Simulation summary

At the LDA level, tetragonal Na2CdGeS4 in No. 82 shows a computed direct gap E_g,dir of 2.208 eV. At the r2SCAN level, rhombohedral Mg3ZnSi2O8 in No. 166 shows a conduction-band effective mass of 0.37 m_0. At the r2SCAN level, hcp Fe in P63/mmc shows an average volume per atom of 10 Å3/atom. As measured, Fe (Im-3m) has a volume of 11.70 Å³/atom (8 K, diffraction). According to r2SCAN, K2CaCl4 in C2/m (-1% biaxial strain in the (010) plane) has a lattice constant a of 13.22 angstrom, a unit cell dimension b of 4.098 angstrom, a lattice parameter c of 8.409 angstrom, a ρ_calc of 2.171 g/cc, an average nearest-neighbour interatomic distance of 2.839 angstrom and a shortest K nearest-neighbour distance of 3.153 angstrom. At the HISS level, Ni2B in I4/mcm shows an average volume per atom of 8 Å3/atom. In the lab, it shows a volume of 8.82 Å³/atom (diffraction). According to MACE-MPA-0 (machine-learned potential), Cd3HgS2Te2 in P3m1 (+2% uniaxial strain along [0001]) has a lowest q = 0 optical phonon frequency ν_opt (minus sign if imaginary) of 23.58 cm⁻¹. According to AM05, orthorhombic HfZr3CN2 in No. 44 has an electronic density of states near the Fermi level (within about 0.2 eV) of 0.603 states/eV per atom. According to PET-MAD-S 1.6 (machine-learned potential), hexagonal intermetallic SrPt2Zn3 in No. 191 (+2.25% shear deformation between [11-20] and [1-100]) has a lowest q = 0 optical phonon frequency ν_opt (minus sign if imaginary) of 86.70 cm⁻¹. At the PET-OMat-S (machine-learned potential) level, SnSi3 in Pmmn (-1.5% uniaxial strain along [010]) shows an average volume per atom of 24 Å3/atom. According to PBEsol, tetragonal ordered Mg0.25Zn0.75O in No. 115 has an average volume per atom of 12 Å3/atom. At the LDA level, monoclinic SrBa2PbTeSe3 in No. 6 shows an enthalpy of formation of -1.6 eV per atom. At the evGW@r²SCAN level, PtTeBr2 in P21/m shows a computed direct gap E_g,dir of 2.539 eV.